We ran GGA-PBEsol on monoclinic K2S2O5 (P2_1/m, no. 11) and found that its volume is 17.7 Å^3/atom. Experiment gives K2S2O5 (P21/m) a volume of 17.50 Å³/atom (diffraction).